Calculations on Sr₂SnP₂ (Immm, No. 71) with PET-OMAD-S (machine-learned potential) yield an isotropic shear modulus μ (Hill approximation) of 32.90 GPa, a Hill-averaged Young's modulus of 81.80 GPa, a Poisson's ratio νH in the Hill approximation of 0.243, a polycrystalline longitudinal sound velocity of 4.480 km s⁻¹, a transverse sound velocity vt of the polycrystalline aggregate of 2.610 km s⁻¹ and a Debye temperature ΘD from the average sound velocity of 296.9 K. With PBEsol, we obtain for ScTiFe₂C (P4/mmm, No. 123) a softest optical mode frequency at q = 0 (negative if unstable) of 114.7 cm⁻¹. With PBEsol+DMFT, we obtain for La2Co2NiPt (Imm2) a maximum PM-phase persistent d-shell moment of 0.595 μB, a largest equal-time local magnetic moment of any d shell of 1.550 μB and a mass enhancement m*/m of 1.974. With PET-MAD-S 1.6 (machine-learned potential), we obtain for Sr₂IrPtGa₄ (Amm2, No. 38) ((001) biaxial strain, ε = +0.75%) a strain energy per atom of 1.120 meV per atom and an average in-plane stress (tensile positive) of 1.104 GPa. With PBEsol, we obtain for TaNb₂MoCo₈ (P3m1, No. 156) (at 5 gigapascals) a near-Fermi-level density of states (DOS, window half-width ≈ 0.4 eV) of 1.471 states/eV per atom, a spin polarization near EF of -3.15 % and a largest local magnetic moment (spin contribution) of 0.283 μB. With r2SCAN, we obtain for SrAu₄Sb₄ (I4/m, No. 87) a near-Fermi-level density of states (DOS, window half-width ≈ 0.2 eV) of 0.272 states/eV per atom. Calculations on Sc₂Te (P6₃mc, No. 186) with HSE06 yield a calculated energy band gap of 0.0 eV. With PBEsol, we obtain for Mo4Mn5CrNi2 (C2/m) (remark: without LO-TO splitting) a highest phonon wavenumber at q = 0 (without LO–TO splitting) of 380 cm⁻¹. Calculations on CaAuGa₆ (P4/mmm, No. 123) (at 15 gigapascals) with r2SCAN yield a unit cell dimension a of 4.042 Å, a unit cell dimension c of 8.177 Å, a theoretical density of 8.148 g/cm³, an avg. NN distance rNN of 2.511 Å, a minimum first-shell distance around Ca of 3.084 Å and a longest Ca–neighbour distance in the first coordination sphere of 3.261 Å. Calculations on MnCo₂Al (P4₂/mmc, No. 131) with PBEsol yield a total magnetic moment per atom of 1.0 Bohr magnetons per atom. When MnCo2Al (Fm-3m) is measured, the saturation moment per atom is 1.002 μB (polycrystal, 4.2 K, magnetisation at 70 kOe). With PBEsol, we obtain for BaCuZnAl (R3m, No. 160) a heat of formation of -0.2 eV/atom. Calculations on Rh5GaAs (P4/mmm) with r2SCAN yield a near-Fermi-level density of states (DOS, window half-width ≈ 0.2 eV) of 0.744 states/eV per atom. Calculations on Mg2Ni3Si (R-3m) (-2% uniaxial strain along [0001]) with r2SCAN yield an atomic volume of 13 A^3/atom. Calculations on PdNi₂Si₂ (I4/mmm, No. 139) (at 4 gigapascals) with v2-sregTM yield a calculated energy band gap of 0.0 eV. Calculations on Ta₄MoFe₃ (I4/mmm, No. 139) with r2SCAN yield a calculated energy band gap of 0.0 eV. Calculations on ThCuPO (P4/nmm) (+2% biaxial strain in the (110) plane, other dimensions held) with MACE-MPA-0 (machine-learned potential) yield a strain energy per atom of 11.36 meV per atom and an average in-plane stress (tensile positive) of 5.586 GPa. Calculations on PdO₂F₂ (P1̄, No. 2) (at 2 gigapascals) with HSE06+D3 yield a calculated energy band gap of 2.3 eV. With r2SCAN, we obtain for YGe₂ (P6/mmm, No. 191) (lattice fixed to that of YSi₂) an avg. NN distance rNN of 2.598 Å and a mean Ge-site bond distance (CN = 3) of 2.355 Å. Calculations on HfCuIr2Co2Al2 (P-4m2) (+3% biaxial strain in the (001) plane) with LAK yield a near-Fermi-level density of states (DOS, window half-width ≈ 0.2 eV) of 0.327 states/eV per atom. With HSE06, we obtain for BaGa4O7 (Pmn21) (+0.5% biaxial strain in the (001) plane) a unit cell dimension a of 13.33 Å, a lattice constant b of 5.331 Å, a unit cell dimension c of 5.048 Å, a theoretical density of 4.890 g/cm³, an avg. NN distance rNN of 1.884 Å and a minimum first-shell distance around O of 1.809 Å. With HSE03, we obtain for alpha-Ti₃AlC₂ (+3% [11̄00]/[0001] shear strain) a calculated energy band gap of 0.0 eV. In the lab, unstrained Ti3AlC2 (MAX phase, P63/mmc) shows a band gap of 0 eV (a metal, no gap). Calculations on SrW₂Se₆ (C2/m, No. 12) with r2SCAN-L yield an atomic volume of 27 A^3/atom. Calculations on ordered Hf₃Zr₀.₅Ti₀.₅N (I4/mmm, No. 139) with SG4 yield a calculated energy band gap of 0.0 eV. Calculations on RuFeP₄ (P2/m, No. 10) ((001) biaxial strain, ε = -1%) with PBEsol yield a calculated energy band gap of 0.3 eV.